DFT results

vacancy-ordered double perovskite Cs2TeCl6 [Fm-3m]
functional: DFT-HSE06
calculated smallest direct band-gap energy Eg,dir: 3.52 eV
calculated fundamental gap including spin–orbit effects: 3.17 eV
measured: optical gap = 2.51 eV (powder, optical absorption edge)

SbOBr [Cmcm]
functional: r2SCAN+D4
heat of formation: -1.09 eV/atom

ordered Mg₀.₅Zn₀.₅O₂H₂ [P3̄m1]
functional: rev-vdW-DF2
calculated bandgap: 3.02 eV

InBr [Fm-3m]
functional: HSE06 with spin-orbit coupling where it matters
electron effective mass m*: 0.32 m_0

LiSb₂ [Fm3̄m]
functional: DFT-r2SCAN
heat of formation: -0.19 eV/atom

Zr₂NaN₃ [C2/m]
functional: DFT-PBEsol
mass per unit volume: 5.62 g/cc

H₂O [I4₁md]
functional: DFT-HSE06
calculated smallest direct band-gap energy Eg,dir: 7.75 eV
measured: H2O (ice, P63/mmc): optical gap = 7.4 eV (ultraviolet absorption edge)

α-BeSO₄
functional: r2SCAN+rVV10
lowest optical phonon frequency ω_opt(Γ): 195 cm^-1
max. Gamma-point phonon frequency (incl. LO/TO splitting): 1268 cm^-1

PdRhMg₂ [Fm3̄m]
functional: DFT-PBEsol
heat of formation: -0.58 eV/atom

K3SnTe3 [C2/m]
functional: r2SCAN+rVV10
magnetic moment: 0.00 μB per atom

WKO₂N [Pmc2₁]
functional: r2SCAN+rVV10
heat of formation: -1.80 eV/atom

AcYCs₂S₄ [P2/m]
functional: DFT-PBEsol
heat of formation: -1.88 eV/atom

ThTlI [P4/nmm]
functional: r2SCAN+rVV10
magnetic moment: 0.00 μB per atom

NaTaSeS [P3m1]
functional: DFT-r2SCAN
magnetic moment: 0.00 μB per atom

SnZnDy [P6₃/mmc]
functional: PBEsol, at 300 K with vibrations
atomic volume at 300 K with phonon contributions (PBEsol): 22.32 A^3/atom

TiThCl₈ [C2]
functional: r2SCAN+rVV10
mass per unit volume: 3.32 g/cc
signed distance to the hull of all other phases (positive above): 78 meV/atom
E_coh: 4.34 eV/atom

TaS [P6̄m2]
functional: DFT-PBEsol
logarithmically averaged phonon energy ħω_log: 16.1 meV
defect-free London length λL: 38 nm
ξ_clean: 68 nm
superconducting gap variation over the Fermi surface: 60 %
twice the first moment of the Eliashberg function α²F(ω): 438 meV²

wurtzite MnO
functional: r2SCAN+U
mass per unit volume: 4.43 g/cc
measured: MnO (Fm-3m): density = 5.45 g/cm³ (298 K)

LaTaF8 [P-4]
functional: DFT-r2SCAN
mean atomic volume: 12.3 A^3/atom

Pb(HCO2)2 [P21/c]
functional: r2SCAN, of the electrons alone, at long wavelengths
refraction index: 1.763
birefringence magnitude: 0.178

Bi₂Pt [Fm3̄m]
functional: r2SCAN+rVV10
solar-weighted absorptance of a planar surface: 35 %
volume-normalized absorption cross-section of a small spherical particle in water, averaged over λ = 400–700 nm: 15.4 μm² per μm³

MnCsP [P4/nmm]
functional: r2SCAN+rVV10
VB1–VB2 splitting at the VBM: 0.00 eV
minimum energy separation to the next conduction band for states near the CBM: 0.02 eV
minimum splitting between the top two valence bands near the VBM: 0.00 eV

BaGe2P2 [P42mc]
functional: DFT-r2SCAN
mass per unit volume: 4.57 g/cc
signed distance to the hull of all other phases (positive above): -21 meV/atom
E_coh: 3.94 eV/atom
measured: density = 4.6 g/cm³ (single crystal, measured density)

rutile-type ZrO₂ [P4₂/mnm]
functional: DFT-r2SCAN
mass per unit volume: 5.30 g/cc
E_coh: 7.47 eV/atom
measured: ZrO2 (phase not stated): density = 6.1 g/cm³ (ceramic, approximate value), cohesive energy = 7.6 eV per atom